{"compound": "intermetallic BaAu2", "space_group": "P6/mmm", "method": "DFT-PBEsol", "E_f [eV per atom]": -0.7}
{"compound": "Cd4SSe2Te", "space_group": "Pmm2", "method": "MACE-MPA-0 (machine-learned potential)", "E_f [eV per atom]": -0.6}
{"compound": "intermetallic MgScPt", "space_group": "I4mm", "method": "r²SCAN+rVV10", "bulk resistivity × MFP, basal plane [10⁻¹⁶ Ω m²]": 15.94, "product of resistivity and electron mean free path along the c direction [10⁻¹⁶ Ω m²]": 44.43}
{"compound": "GeH", "space_group": "R-3m", "method": "r²SCAN+D3(BJ)", "mass density [g/cm³]": 3.729, "mean nearest-neighbour (NN) spacing [angstrom]": 1.531, "lattice parameter along the a axis [angstrom]": 4.025, "average first-shell bond length around the Ge site [angstrom]": 1.531}
{"compound": "spinel S2Ti", "method": "DFT-PBEsol", "polycrystalline shear modulus in the Voigt-Reuss-Hill approximation [GPa]": 31.38, "Young's modulus (Voigt–Reuss–Hill average) [GPa]": 78.60, "elastic tensor component C11 [GPa]": 82.89, "elastic tensor component C12 [GPa]": 37.95, "elastic tensor component C44 [GPa]": 39.24, "Poisson's ratio (Hill)": 0.253}
{"compound": "intermetallic La2ScAu", "space_group": "P4mm", "method": "DFT-PBEsol", "volume [Å3/atom]": 26}
{"compound": "titanium aluminum oxide Ti6Al2O", "space_group": "P-3m1", "method": "DFT (r2SCAN)", "remark": "without LO-TO splitting", "ω_max(Γ) [cm⁻¹]": 482}
{"compound": "tin cadmium selenide SnCd4Se5", "space_group": "I-4", "method": "LDA (VWN)", "computed min. direct gap [eV]": 1.357}
{"compound": "CaSn2S3", "space_group": "I4/mmm", "system": "+1% uniaxial strain along [100]", "method": "vdW-DF3-opt2", "volume [Å3/atom]": 24}
{"compound": "intermetallic Rb2Pt", "space_group": "Fm-3m", "method": "hybrid DFT (HSE06)", "computed min. direct gap [eV]": 2.365}
{"compound": "As3Ga4N", "space_group": "Amm2", "method": "DFT (LDA)", "density of states within about 0.2 eV of the Fermi energy [states/eV per atom]": 0.134}
{"compound": "Nb2W3Mo4", "space_group": "P-3m1", "system": "+1% biaxial strain in the (0001) plane", "method": "r²SCAN+SOC", "computed band gap Eg [eV]": 0.0}
{"compound": "intermetallic Cu3AgIn", "space_group": "Cm", "method": "DFT-PBEsol", "volume [Å3/atom]": 14}
{"compound": "Rb2ZnCl4", "space_group": "I4/mmm", "method": "GW (G0W0 from HSE06)", "computed min. direct gap [eV]": 6.869}
{"compound": "antiperovskite InNTi3", "method": "PET-OMat-S (machine-learned potential)", "volume [Å3/atom]": 15}
{"compound": "intermetallic Ti4GaPb", "space_group": "P-6m2", "method": "DFT (r2SCAN)", "remark": "without LO-TO splitting", "ω_max(Γ) [cm⁻¹]": 300}
{"compound": "potassium rhodium telluride KRhTe2", "space_group": "P-3m1", "method": "hybrid DFT (HSE06)", "computed band gap Eg [eV]": 1.0}
{"compound": "L21 AlCo2Nb", "method": "DFT-PBEsol", "remark": "without LO-TO splitting", "ω_max(Γ) [cm⁻¹]": 323}
{"compound": "STeZn2", "space_group": "P3m1", "method": "hybrid DFT (HSE06)", "computed band gap Eg [eV]": 1.3, "measured": "ZnS0.5Te0.5 (alloy): band gap = 2.36 eV"}
{"compound": "intermetallic IrRh2Ga3", "space_group": "P4/mmm", "method": "BLYP", "E_f [eV per atom]": -0.4}
{"compound": "intermetallic LuZr3", "space_group": "P-6m2", "method": "r²SCAN+SOC", "E_f [eV per atom]": 0.0}
{"compound": "In3GaPSb3", "space_group": "R3m", "method": "DFT (r2SCAN)", "lattice parameter along the a axis [angstrom]": 4.446, "c [angstrom]": 43.71, "mass density [g/cm³]": 5.395, "mean nearest-neighbour (NN) spacing [angstrom]": 2.669}
{"compound": "cubic TeZn", "system": "+1% uniaxial strain along [111]", "method": "DFT (r2SCAN)", "wavenumber of the lowest-lying optical phonon at the Brillouin zone centre (negative if imaginary) [cm⁻¹]": 172.7, "average lattice thermal conductivity at 300 K [W m-1 K-1]": 18.04, "κph(300 K) perpendicular to the c axis [W m-1 K-1]": 18.20, "κL along the c axis at 300 K [W m-1 K-1]": 17.73, "isotropic average of the lattice thermal conductivity tensor at 300 K in the absence of isotopic disorder [W m-1 K-1]": 18.78, "measured": "unstrained TeZn (F-43m): thermal conductivity = 0.18 W/(cm K) (300 K, lattice part), thermal conductivity = 13.21 W/(m K) (295 K, photopyroelectric diffusivity and effusivity)"}
{"compound": "barium strontium oxide BaSr3O4", "space_group": "Cmmm", "method": "PBEsol+D3(BJ)", "E_f [eV per atom]": -3.1}